GFN1-xTB (tight binding) gives trigonal niobium(IV) sulfide (NbS₂) (P3̄m1) (+1% (0001) biaxial strain) (remark: without LO-TO splitting) a highest Γ-point phonon frequency of 347 cm⁻¹. Experiment gives unstrained NbS2 (3-layer polytype, R3m) a highest zone-centre phonon of 450 cm⁻¹ (Raman spectroscopy).
LDA predicts that HfO2 (P42/nmc) (remark: without LO-TO splitting) has a highest Γ-point phonon frequency of 686 cm⁻¹. Measurements on HfO2 (P21/c) find a highest zone-centre phonon of 773 cm⁻¹ (Raman scattering).
GGA-PBEsol predicts that rhombohedral ordered Hf₀.₅Zr₀.₅C (R3̄m) (-1% (0001) biaxial strain) (remark: without LO-TO splitting) has a highest Γ-point phonon frequency of 691 cm⁻¹.
PET-OMat-S (machine-learned potential) gives orthorhombic NbMo (Cmmm) (remark: without LO-TO splitting) a highest Γ-point phonon frequency of 233 cm⁻¹.
r2SCAN+rVV10 predicts that 2H delafossite copper indium oxide (remark: without LO-TO splitting) has a highest Γ-point phonon frequency of 734 cm⁻¹. When CuInO2 (3-layer polytype, R-3m) is measured, the highest zone-centre phonon is 678 cm⁻¹ (powder, Raman).
CHGNet 0.3.0+D3(BJ) (machine-learned potential) gives tetragonal ordered Cd₀.₅Hg₀.₅S (P4̄m2) (+4.5% shear, axes [110] and [001]) (remark: without LO-TO splitting) a highest Γ-point phonon frequency of 287 cm⁻¹.
SevenNet-0 (machine-learned potential) gives diamond cubic Si (Fd-3m) (remark: without LO-TO splitting) a highest Γ-point phonon frequency of 417 cm⁻¹. As measured, Si (Fd-3m) has a highest zone-centre phonon of 15.56 THz (diamond, Raman spectroscopy).
SevenNet-0 (machine-learned potential) gives trigonal GaAl₂AsSb₂ (P3m1) ((0001) in-plane biaxial strain of -2.25%, no out-of-plane cell relaxation) (remark: without LO-TO splitting) a highest Γ-point phonon frequency of 333 cm⁻¹.
GGA-PBEsol gives CuAu-I ordered InGaAs2 (P-4m2) (+3% uniaxial strain along [110]) (remark: without LO-TO splitting) a highest Γ-point phonon frequency of 234 cm⁻¹.
PET-OMat-S (machine-learned potential) predicts that NiCoPtAl3 (P4mm) (remark: without LO-TO splitting) has a highest Γ-point phonon frequency of 344 cm⁻¹.
rSCAN gives antifluorite dilithium selenide (remark: without LO-TO splitting) a highest Γ-point phonon frequency of 348 cm⁻¹.
PBE+D3 gives MgSiN2 (R3m) (remark: without LO-TO splitting) a highest Γ-point phonon frequency of 1043 cm⁻¹. Experimentally, MgSiN2 (wurtzite-derived orthorhombic, Pna21) has a highest zone-centre phonon of 1026 cm⁻¹ (powder, Raman).
GGA-PBEsol predicts that tetragonal ordered Zr₀.₅Hf₀.₅O₂ (I4̄m2) (-1.5% (001) biaxial strain) (remark: without LO-TO splitting) has a highest Γ-point phonon frequency of 673 cm⁻¹.
GFN1-xTB (tight binding) gives cubic aluminum monophosphide (-2% (110) biaxial strain) (remark: without LO-TO splitting) a highest Γ-point phonon frequency of 396 cm⁻¹. Experiment gives unstrained AlP (zincblende, F-43m) a zone-centre TO phonon of 54.5 meV.
GGA-PBE gives tetragonal GaBP₂ (P4̄m2) (remark: without LO-TO splitting) a highest Γ-point phonon frequency of 663 cm⁻¹.
SevenNet-0 (machine-learned potential) predicts that Co2NiMn (I4/mmm) (remark: doubtful: it relaxed to a cell whose proportions differ from the given one's by over 8%; without LO-TO splitting) has a highest Γ-point phonon frequency of 240 cm⁻¹.